Simulation summary

With HSE06, we obtain for ordered CsI0.25Cl0.75 in Cmmm a calculated band gap of 5.26 eV. With r²SCAN+rVV10, we obtain for FrCuAmS3 in Cmcm a calculated band gap of 0.00 eV. Calculations on Pd2ZrSn in P63/mmc with HSE06 yield a calculated band gap of 0.00 eV. With HSE06, we obtain for TaOBr2 in C2/m a calculated band gap of 1.78 eV. Calculations on Pu2HCl8 in P-1 with r²SCAN+rVV10 yield a calculated band gap of 0.10 eV. With HSE06, we obtain for Pd8GeTe2 in C2/m a calculated band gap of 0.00 eV. With HSE06, we obtain for Tl3MnPu2Se6 in C2/m a calculated band gap of 0.00 eV. Calculations on Cs2PbIBrCl2 in I4mm with r²SCAN+rVV10 yield a calculated band gap of 2.80 eV. Calculations on C18H13Cl2NO3 in P-1 with HSE06 yield a calculated band gap of 3.61 eV. Calculations on Mn2GaS4 in Fd-3m with r2SCAN yield a calculated band gap of 0.00 eV. With r²SCAN+rVV10, we obtain for C6H8AuN3 in C2/m a calculated band gap of 1.85 eV. Calculations on YbCrF5 in C2/c with r²SCAN+U yield a calculated band gap of 0.00 eV. Calculations on CoNi9Cu2 in P4/mmm with r2SCAN yield a calculated band gap of 0.00 eV. With HSE06, we obtain for 3R-tungsten(IV) selenide in R3m a calculated band gap of 1.54 eV. As measured, WSe2 (P63/mmc) has a band gap of 1.2 eV (n-type). Calculations on Ba2FeCmO6 in Fm-3m with HSE06 yield a calculated band gap of 0.00 eV. Calculations on LiLaZr2N4 in Cmcm with HSE06 yield a calculated band gap of 0.89 eV. With HSE06, we obtain for PbO (plumbous oxide) in Aem2 a calculated band gap of 2.56 eV. In the lab, PbO (tetragonal alpha-PbO (litharge), P4/nmm) shows a band gap of 1.8 eV (single crystal, reflectivity). Calculations on SrFeCmO4 in I4mm with r²SCAN+U yield a calculated band gap of 2.63 eV. Calculations on NpOBr in R-3m with r²SCAN+rVV10 yield a calculated band gap of 1.02 eV. Calculations on La2CuPtO6 in C2/m with HSE06 yield a calculated band gap of 2.84 eV. With r2SCAN, we obtain for Fe3Al13 in R3c a calculated band gap of 0.00 eV. With HSE06, we obtain for BaGaB4O8(OH)·H2O in C2/c a calculated band gap of 7.03 eV. With HSE06, we obtain for Sr4NpN4 in C2/m a calculated band gap of 0.13 eV. With r2SCAN, we obtain for CsKCeF6 in P-31c a calculated band gap of 3.58 eV.